BaScCu8 [R3m] (compare: mixture) was studied in DFT-PBE, where its PBE-optimized volume equals 18.23 Å3/atom and its PBE formation energy equals -0.038 eV per atom.
Within DFT-PBE, Na3POS3 [R3m] (compare: structure) is found to have a PBE-optimized volume of 19.94 Å3/atom and a PBE formation energy of -1.208 eV per atom. In the lab, Na3POS3 (Cmc21) shows a volume of 20.36 Å³/atom (diffraction).